Calculated properties

compound, symmetry, case, experimental value, functional, remark, result
monoclinic Y3In2Al2GaN8, #8, -2.4% [100] uniaxial strain, -, GGA-PBEsol, -, hole effective mass (harmonic mean over directions) 0.741 m_e; elastic strain energy 6.074 meV per atom; uniaxial stress (tension positive) -6.834 GPa
tetragonal BaSrTi2O6, #123, under biaxial strain of -2% in the (110) plane, -, GGA-PBE, -, hole effective mass (harmonic mean over directions) 1.162 m_e; elastic strain energy 12.14 meV per atom; average in-plane stress (tensile positive) -7.652 GPa
Cd4Bi6ICl, C2, -, -, GLLB-SC, -, hole effective mass (harmonic mean over directions) 0.262 m_e
tetragonal ZrOSe, #115, -, -, GGA-PBEsol, -, hole effective mass (harmonic mean over directions) 0.520 m_e
trigonal ordered Cd0.5Zn0.5Te, #156, -, -, DFT-LDA, -, hole effective mass (harmonic mean over directions) 0.184 m_e
orthorhombic Ta3SbO10, #25, "ε = +2.4% along [001], all other strain components zero", -, optB88-vdW, -, hole effective mass (harmonic mean over directions) 2.193 m_e
Hf3S4Se2, -, "nanosheet, in-plane strain: +1.5%, biaxial", -, GLLB-SC, -, hole effective mass (harmonic mean over directions) 0.276 m_e
tetragonal ordered Sn0.5Ge0.5O, #99, -, -, GGA-PBE, -, hole effective mass (harmonic mean over directions) 1.152 m_e
orthorhombic SrCaHf2O6, #65, -, -, GGA-PBE, -, hole effective mass (harmonic mean over directions) 1.262 m_e; G_VRH 98.42 GPa; Young's modulus E in the Hill approximation 243.6 GPa; νH 0.238; polycrystalline longitudinal sound velocity 6.346 km s⁻¹
trigonal ordered WS0.25Se1.75, #156, -3% [11-20] uniaxial strain, -, PBE+D3(BJ), -, hole effective mass (harmonic mean over directions) 1.096 m_e; elastic strain energy 12.12 meV per atom; uniaxial stress (tension positive) -6.803 GPa
α-alane (AlH3), -, -2% [0001] uniaxial strain, -, GGA-PBEsol, doubtful, hole effective mass (harmonic mean over directions) 1.493 m_e
rhombohedral InScO3, #155, -, -, DFT-LDA, -, hole effective mass (harmonic mean over directions) 1.329 m_e
monoclinic Hg2SO4, #13, under biaxial strain of -3% in the (001) plane, -, rev-vdW-DF2, -, hole effective mass (harmonic mean over directions) 0.497 m_e; elastic strain energy 5.335 meV per atom; average in-plane stress (tensile positive) -1.403 GPa
NaCl-type CsF, -, -, -, DFT-LDA, -, hole effective mass (harmonic mean over directions) 1.558 m_e
orthorhombic GeS, -, -, "hole mass 1.59 m_e (orthorhombic layered, along b, 77 K, ARPES)", GLLB-SC, "doubtful: the k-points may have missed a band edge, or a crossing of bands", hole effective mass (harmonic mean over directions) 0.648 m_e
TaSbO5, Pm, -, -, vdW-DF-C09, -, hole effective mass (harmonic mean over directions) 1.868 m_e
ordered GeSe0.5Te0.5, -, "nanosheet, εyy = +2%, other strain components zero, y in-plane and ⊥ shortest lattice vector", -, r2SCAN+rVV10, -, "hole effective mass (harmonic mean over directions) 0.177 m_e; elastic strain energy 1.134 meV per atom; in-plane uniaxial stress (+ tensile, − compressive) 0.942 N/m"
orthorhombic ordered W0.75Mo0.25O3, #25, +3% [001] uniaxial strain, -, GGA-PBEsol, doubtful, hole effective mass (harmonic mean over directions) 1.595 m_e
tetragonal SrYGaO4, #107, P = 16 GPa, -, GGA-PBE, -, hole effective mass (harmonic mean over directions) 1.043 m_e
rhombohedral CsGeBr3, #160, "[0001], [11-20] shear strain component = +0.75%", -, GGA-PBEsol, -, hole effective mass (harmonic mean over directions) 0.052 m_e; elastic strain energy 0.075 meV per atom; shear component of the stress tensor 0.086 GPa
trigonal ordered Ge0.375Si0.625, #156, under biaxial strain of -1% in the (0001) plane, -, GGA-PBE, doubtful: the gap is so narrow that the bands may be inverted, hole effective mass (harmonic mean over directions) 0.152 m_e
orthorhombic Al3PAs2, #36, -, -, GGA-PBEsol, -, hole effective mass (harmonic mean over directions) 0.338 m_e
CdMg3O4, P3m1, +1.8% shear strain between [0001] and [11-20], -, PBEsol+D3, -, hole effective mass (harmonic mean over directions) 1.124 m_e
monoclinic Sc2GeTiO7, #8, -, -, GGA-PBE, doubtful, hole effective mass (harmonic mean over directions) 4.230 m_e
orthorhombic KLaZr2O6, #38, -, -, DFT-LDA, -, hole effective mass (harmonic mean over directions) 1.373 m_e
hexagonal YCl3, #176, -, -, GGA-PBEsol, doubtful, hole effective mass (harmonic mean over directions) 1.137 m_e
monoclinic ordered GaAs0.5P0.5, #8, +2% [001] uniaxial strain, -, revPBE+D3, -, hole effective mass (harmonic mean over directions) 0.186 m_e
Sn3N4, P31c, -, -, PBE+D3(BJ), doubtful, hole effective mass (harmonic mean over directions) 1.524 m_e
triclinic ordered Si1.25Ge1.75P4, #1, -, -, r²SCAN, -, hole effective mass (harmonic mean over directions) 0.676 m_e
monoclinic ordered In0.5Ga1.5O3, #8, under biaxial strain of -2% in the (010) plane, -, DFT-LDA, doubtful, hole effective mass (harmonic mean over directions) 1.322 m_e
ZrSiC2, R3m, -, -, GGA-PBE, -, hole effective mass (harmonic mean over directions) 0.789 m_e
tetragonal Li2TaNbO6, #83, -, -, r²SCAN, -, hole effective mass (harmonic mean over directions) 1.724 m_e